Computed values

compound & symmetry & method & bulk modulus [GPa] & expt. \\
\hline
monoclinic silver antimony sulfide & #14 & DFT-r2SCAN & 27 & - \\
NiPt & Pmma & DFT-r2SCAN & 221 & - \\
Bi2MnFeO6 & P1 & DFT-r2SCAN & 106 & - \\
FeTlTe2 & I-4m2 & r2SCAN+rVV10 & 35 & - \\
Ta3Be16C10 & P4/mmm & DFT-r2SCAN & 232 & - \\
trigonal LiCaNdF$_{6}$ & #143 & DFT-r2SCAN & 78 & - \\
V4(BO4)(PO4) & F-43m & r2SCAN+U & 211 & - \\
cubic lithium manganate(V) & #215 & r2SCAN+U & 74 & - \\
hexagonal CsAg(NO$_{3}$)F & #187 & DFT-r2SCAN & 32 & - \\
cubic Sc$_{4}$C$_{3}$ & #220 & DFT-r2SCAN & 118 & bulk modulus 157 GPa \\
hexagonal Co$_{2}$ZnGe & #187 & DFT-r2SCAN & 151 & - \\
monoclinic CaThNb$_{2}$O$_{8}$ & #5 & DFT-r2SCAN & 126 & - \\
orthorhombic iron oxybromide & #29 & r2SCAN+U+rVV10 & 18 & - \\
triclinic Be$_{13}$Si$_{3}$B$_{6}$C$_{2}$ & #1 & DFT-r2SCAN & 171 & - \\
triclinic Fe$_{2}$Sn$_{13}$ & #2 & DFT-r2SCAN & 41 & - \\
cubic YPt$_{2}$In & #225 & DFT-r2SCAN & 133 & - \\
β-NaFeO2-type cadmium germanium nitride & - & r2SCAN+rVV10 & 167 & - \\
triclinic bismuth nickelate & #2 & r2SCAN+U & 126 & - \\
hexagonal CaMn$_{3}$Pt$_{2}$ & #191 & DFT-r2SCAN & 98 & - \\
Ag7Mg7Fe3AlO3F27 & P3 & DFT-r2SCAN & 95 & - \\
cubic beryllium diboride & #216 & DFT-r2SCAN & 222 & BeB2 (P6/mmm): bulk modulus 163 GPa (ceramic, contains a small amount of Be2B, sample density 2.25 g/cm3) \\
hexagonal molybdenum tetraboride & #194 & DFT-r2SCAN & 289 & - \\
tetragonal NiPd$_{2}$Cu & #123 & DFT-r2SCAN & 181 & - \\
trigonal CuZrS$_{2}$ & #156 & DFT-r2SCAN & 103 & - \\